Compound & Symmetry & Case & Method & Remark & Result & experiment \\
\hline
Al11NO15 & P1 & - & r2SCANh & - & net magnetic moment μ 0.00 Bohr magnetons per atom & - \\
(201)-oriented Ag3Cs2DyTe4 surface & Pnma & - & r2SCAN+rVV10 & - & γ_surf 0.30 J/m2 & - \\
Ca2CoMnN2 & P4_2/mnm & - & r2SCAN & - & E_form -0.74 eV/atom & - \\
AsBeGaTe & Pna2_1 & - & r2SCAN+rVV10 & - & shear elastic modulus 44 GPa; Young's modulus of elasticity 107 GPa & - \\
AuInBiAs & P-3m1 & - & optB86b-vdW & - & net magnetic moment μ 0.00 Bohr magnetons per atom & - \\
CaCo2RuSb4TaTiV & R3m & - & r2SCAN & - & bulk modulus K 110 GPa & - \\
AlMg2N12Ti9 & P-3m1 & anion: N & r2SCAN & - & reaction energy for hydrolysis to NH3 -1.65 eV per H₂O & - \\
(11-26)-oriented Po3Te2 surface & R-3m & - & r2SCAN+rVV10 & - & γ_surf 0.32 J/m2 & - \\
(101)-oriented CoHSiSr surface & P4/nmm & treated as non-magnetic & r2SCAN & - & γ_surf 1.05 J/m2 & - \\
Au2CuTaTe4 & P-42c & - & Boltzmann equation in r2SCAN & - & wave-like tunneling fraction of the lattice thermal conductivity at 300 K from the Boltzmann transport equation with r2SCAN 2.46 %; lattice thermal conductivity anisotropy ratio κ_max/κ_min at 300 K (BTE, r2SCAN) 1.06; minimum over directions of the lattice thermal conductivity κl at 300 K from r2SCAN Boltzmann transport 1.86 W/(m K); ⟨Γ/ω⟩ (phonon BTE, r2SCAN, 300 K) 2.88 %; average κL at 300 K (BTE, r2SCAN) 1.93 W/(m K) & - \\
In3O6Sn & R-3 & - & Meep, on r2SCAN & - & contrast of the reticle's dense line/space pattern 99.9 %; mask ΔBF between two pitches 15.9 nm & - \\
K2TeS2 & Cmc21 & start: r²SCAN & GW (G₀W₀@r2SCAN) & - & calculated electronic band gap 2.25 eV & - \\
BeSi2O5 & Ccc2 & - & r2SCAN & - & volume per atom 11.6 Å³/atom & - \\
Re2OsB6 & P63/mmc & - & PBEsol & - & ρph(300 K) along the most conductive axis 4.52 uOhm cm; resistivity anisotropy ρ_max/ρ_min 2.61; phonon-limited electrical resistivity at 77 K from the Ziman formula 0.72 uOhm cm; temperature coefficient of the phonon-limited resistivity at 300 K 0.436 % per K; electron momentum relaxation time at 300 K (Drude model) 26.2 fs; plasma frequency (PBEsol) 4.93 eV & - \\
Ag2HfO3 & R3c & - & r2SCAN & - & E_form -1.96 eV/atom & - \\
(11-20)-oriented Hg3Mo8Se16 surface & R3m & - & r2SCAN+rVV10 & perhaps lowered by a distortion & γ_surf 1.41 J/m2 & - \\
Ca3ZnAl2Si3 & P-62m & - & r2SCAN & - & density ρ 2.71 g/cm³; energy above the convex hull of competing phases -10 meV/atom; cohesive energy 3.70 eV/atom; DOS(EF) 0.30 per eV per atom & - \\
LiNbO2 & R3m & - & r2SCAN+rVV10 & - & net magnetic moment μ 0.00 Bohr magnetons per atom & - \\
CsEr2O12TaW2 & C2/c & - & PBE0 & 4f moments left out & net magnetic moment μ 0.00 Bohr magnetons per atom & - \\
CsH3Pd & Immm & - & r2SCAN+rVV10 & - & density ρ 4.15 g/cm³; energy above the convex hull of competing phases 68 meV/atom; cohesive energy 2.66 eV/atom & - \\
ordered Cd0.5Zn0.5Sb2 & F222 & temperature: 600, bands: hse06, carriers: electrons, doping: 19 & r2SCAN's bands fitted to HSE06's (with spin-orbit coupling) & - & band gap used in the calculation (HSE06 with spin-orbit coupling) 0.28 eV & - \\
Bi2MgO6 & P321 & - & HSE06 & - & calculated direct gap Eg^dir 1.76 eV; calculated band-gap energy (incl. SOC) 1.79 eV & Bi2MgO6 (P42/mnm): band gap 1.8 eV (approximate, n-type conducting); Bi2MgO6 (trirutile, P42/mnm): band gap 1.66 eV (powder, UV-Vis diffuse reflectance) \\
cubic double perovskite AlO6Sr2Ta & - & temperature: 300 & Boltzmann equation in r2SCAN & - & average κL at 300 K (BTE, r2SCAN) 9.44 W/(m K); lowest directional κL at 300 K (r2SCAN) 9.40 W/(m K); lattice thermal conductivity anisotropy ratio κ_max/κ_min at 300 K (BTE, r2SCAN) 1.00; ⟨Γ/ω⟩ (phonon BTE, r2SCAN, 300 K) 1.83 %; wave-like tunneling fraction of the lattice thermal conductivity at 300 K from the Boltzmann transport equation with r2SCAN 7.25 % & - \\
ordered Mg0.5Cd0.5Se0.25S0.75 & R3m & - & r2SCAN & - & net magnetic moment μ 0.00 Bohr magnetons per atom & - \\